Calculated properties

Sm4Cu5P7 [I-42m], (101) surface by r2SCAN meta-GGA → work function Φ 3.9 eV
zinc-blende BeS [F-43m] by HSE06 hybrid DFT → calculated energy gap 4.1 eV; vs expt.: band gap = 5.5 eV
Co2Pt3 [R-3m] by r2SCAN meta-GGA → mean E_vac for a set of vacancies 1.27 eV
Ti2V4O9 [P-3c1, No. 165], (01-12) slab by r²SCAN+U → specific surface energy 1.4 J/m²
Th2Cu2Tl [Cmmm, No. 65] by r2SCAN meta-GGA → mean atomic volume 23 Å^3/atom
ThIr2 [Fd-3m, No. 227], (1 0 0) slab by BEEF-vdW, on RPBE's structures → E_ads(O) from BEEF-vdW -2.22 eV, BEEF-vdW-computed energy of adsorption for CO -2.70 eV, BEEF-vdW adsorption energy difference E_ads(O) − E_ads(CO) 0.48 eV
BaYCuS3 [Cmcm, No. 63] by derived from HSE06, and from the study of doping limits (r²SCAN, against HSE06's band edges) → energy difference between the n-type and p-type doping limits 2.12 eV
Ba2Ag3In [Cm], (001) surface by r2SCAN meta-GGA → specific surface energy 0.4 J/m²
ThRh2Si2 [I4/mmm, No. 139] by r2SCAN meta-GGA → formation energy per atom -1.1 eV/atom
La3IrCd3 [R-3], (10-10) surface by r2SCAN meta-GGA → specific surface energy 0.8 J/m²
FePb2 [I4/mcm], (110) surface by r2SCAN meta-GGA → specific surface energy 0.5 J/m²
cubic perovskite BaTiO3 by r2SCAN meta-GGA → D_calc 6.08 g/cm³, energy relative to competing phases 9 meV/atom, cohesive energy E_c 6.45 eV/atom; vs expt.: density = 6 g/cm³ (cubic perovskite)
NaRh4As3 [P4/mmm, No. 123] by r2SCAN meta-GGA → bulk modulus 122 GPa
SnGeO4 [Cmmm], (010) surface by r2SCAN meta-GGA → specific surface energy 1.3 J/m²
K2RuONBr5 [Pnma, No. 62] by r²SCAN+rVV10 → shear modulus G 8 GPa, modulus of elasticity in tension 20 GPa
AgAsS [Pnma, No. 62], (1 0 0) slab by r2SCAN meta-GGA → VBM depth below vacuum 4.7 eV
Zn2TiO4 [Imma, No. 74], start: r²SCAN by GW (G₀W₀@r²SCAN) → calculated energy gap 3.6 eV; vs expt.: Zn2TiO4 (cubic inverse spinel, Fd-3m): optical gap = 3.56 eV (direct Tauc plot, phase assigned within multiphase powder, diffuse reflectance Tauc plot)
MgBeSn2P4 [I-4, No. 82], Lu-on-Sn substitution (Lu_Sn) by a hydrogen-like model (on r²SCAN's band mass) (remark: a hydrogen-like estimate) → E_A − E_V 0.05 eV, depth ΔE of the deepest defect level from the closer of E_c and E_v 0.05 eV
Ga2TiO5 [Pnnm, No. 58] by HSE06 hybrid DFT → calculated minimum direct energy gap 5.29 eV
La7Ag8GaO16 [R-3m, No. 166], no spin by B3LYP → mean atomic volume 19 Å^3/atom
chalcopyrite MgSiN2 by HSE06 hybrid DFT → calculated energy gap 4.7 eV; vs expt.: MgSiN2 (wurtzite-type superstructure, orthorhombic, Pna21): band gap = 5.6 eV (powder, X-ray absorption and emission spectroscopy)
SrGeO3 [P-1, No. 2], neutral vacancy on the O sublattice (V_O), O-rich by r2SCAN meta-GGA → defect formation enthalpy ΔH_f 3.5 eV
TlV4O10 [C2/m, No. 12] by r2SCAN meta-GGA → shear modulus G 32 GPa, modulus of elasticity in tension 83 GPa
ScHf3O [Pm-3m, No. 221], (1 0 0) slab by r2SCAN meta-GGA → specific surface energy 1.6 J/m²
sigma-phase V2Co by r2SCAN meta-GGA → calculated energy gap 0.0 eV
LiTeBr4 [Cccm, No. 66], (1 3 1) slab by r²SCAN+rVV10 → specific surface energy 0.2 J/m²
K2TeS3 [P-3, No. 147] by r²SCAN+rVV10 → magnetization M 0.0 μB per atom
Zr2CN [R-3m, No. 166], (10-14) slab by r2SCAN meta-GGA → r2SCAN-calculated oxygen adsorption energy ΔE_O -0.19 eV
Fe5Sn [P-3m1, No. 164] by r²SCAN with spin-orbit coupling in second variation → MAE per unit volume K from r2SCAN 1.21 MJ/m³, magnetocrystalline anisotropy energy per magnetic atom (r2SCAN) 0.119 meV, r2SCAN m_orb at the site with the largest local moment 0.062 μB
In5As3S3 [Pmm2, No. 25], (1 2 1) slab by r²SCAN+rVV10 → specific surface energy 0.6 J/m²
Pb7In16TiO40 [Fmm2, No. 42] by r2SCAN meta-GGA → D_calc 6.99 g/cm³, energy relative to competing phases 48 meV/atom, cohesive energy E_c 4.31 eV/atom
PbTiO3 [Amm2, No. 38] by HSE06 hybrid DFT → calculated energy gap 3.1 eV